{"formula": "CrB-type VB", "sg": "Cmcm", "case": "-0.8% uniaxial strain along [010]", "measured": "unstrained VB (Cmcm): volume 9.16 Å³/atom (295 K, diffraction)", "xc": "GGA-PBEsol", "volume [Å³ per atom]": 9}
{"formula": "In5As2Sb3", "sg": "R3m", "case": "+1.5% biaxial strain in the (11-20) plane, other dimensions held", "xc": "r2SCAN+D4", "E(ε) − E(0) [meV per atom]": 5.018, "mean in-plane normal stress in the tension-positive convention [GPa]": 1.631}
{"formula": "rhombohedral Zn3AgCa2", "sg": "R-3m", "xc": "HSEsol+SOC", "density of electronic states g(E) within roughly 0.2 eV on either side of the Fermi level [states/eV per atom]": 0.454}
{"formula": "trigonal VNbHfN3", "sg": "P312", "xc": "GGA-PBEsol", "transverse elastic wave velocity in the polycrystal [km/s]": 4.194, "Debye temperature derived from elastic moduli [K]": 635.4}
{"formula": "monoclinic SnPb5Te6", "sg": "C2/m", "case": "(100)-plane biaxial strain: +1.5%", "xc": "HSE", "calculated E_g (direct) [eV]": 0.863}
{"formula": "tetragonal AgPd3", "sg": "I4/mmm", "xc": "GGA-PBEsol", "density of electronic states g(E) within roughly 0.2 eV on either side of the Fermi level [states/eV per atom]": 1.396, "mean carrier speed at the Fermi energy [10⁵ m/s]": 2.385, "Drude plasma energy ħω_p averaged over directions [eV]": 4.993, "unscreened plasma energy in the basal plane [eV]": 5.343, "orientationally averaged ρλ figure of merit [10⁻¹⁶ Ω m²]": 7.721, "in-plane ρ_0 × λ (⊥ c) [10⁻¹⁶ Ω m²]": 7.271}
{"formula": "orthorhombic ZnBa2O3", "sg": "Pnma", "case": "using the Sr2ZnO3 cell parameters", "xc": "HSE", "min. optical phonon freq. at Γ (imag. as negative) [cm^-1]": 51.79}
{"formula": "rhombohedral Al3PtLu2", "sg": "R-3m", "xc": "DFT-LDA", "volume [Å³ per atom]": 18}